| crystal | symmetry | case | functional | result | measured |
|---|---|---|---|---|---|
| ordered Sn₀.₅Ge₀.₅O | P4/nmm, #129 | +1.5% (001) biaxial strain | r2SCAN+rVV10 | cell volume per atom 15.7 Å^3/atom | - |
| Ta₃W₃Al₂C₄ | P3̄m1, #164 | - | LDA | computed band gap 0.00 eV | - |
| fcc Rh | - | - | GFN1-xTB (tight binding) | cell volume per atom 14.2 Å^3/atom | volume = 13.75 Å³/atom (diffraction) |
| ordered ZrS₁.₅Se₀.₅ | Cm, #8 | - | PBE+D3(BJ) | calculated density 4.458 g/cm3; avg. NN distance rNN 2.541 angstrom; cell parameter along the b axis 3.560 angstrom; c 6.168 angstrom; lattice parameter β (conventional cell) 100.0 degrees; Zr-site bond length averaged over the 6 nearest neighbours 2.607 angstrom | - |
| ordered In₀.₂₅Al₀.₇₅Sb₀.₂₅As₀.₇₅ | Cm, #8 | - | MACE-MPA-0 (machine-learned potential) | bulk modulus B 63 GPa | - |
| GeSi₂ | Imma, #74 | - | r²SCAN | cell volume per atom 20.9 Å^3/atom | - |
| CdP2SnS6 | R-3 | R-3 order with 0% unlike pairs | rev-vdW-DF2 | ΔHf -0.45 eV atom⁻¹ | - |
| Sr₂TiFeO₆ | P4/mmm, #123 | - | PET-OMat-S (machine-learned potential) | cell volume per atom 12.1 Å^3/atom | - |
| ordered Ta₀.₅Nb₀.₅C | P4/mmm, #123 | - | TPSS | computed band gap 0.00 eV | - |
| GaN | P63/mmc | - | PBE | E − EWZ 609.8 meV/atom | - |
| V2WNb2C5 | R-3m | - | PBEsol | unit cell dimension a 3.050 angstrom; c 37.13 angstrom; calculated density 8.850 g/cm3; avg. NN distance rNN 2.137 angstrom; shortest C–X distance (X in the first shell) 2.099 angstrom; distance from carbon to the furthest atom in its first coordination sphere 2.210 angstrom | - |
| ZnGaAlSe₄ | I4̄, #82 | - | PBEsol | bulk modulus B 42 GPa | - |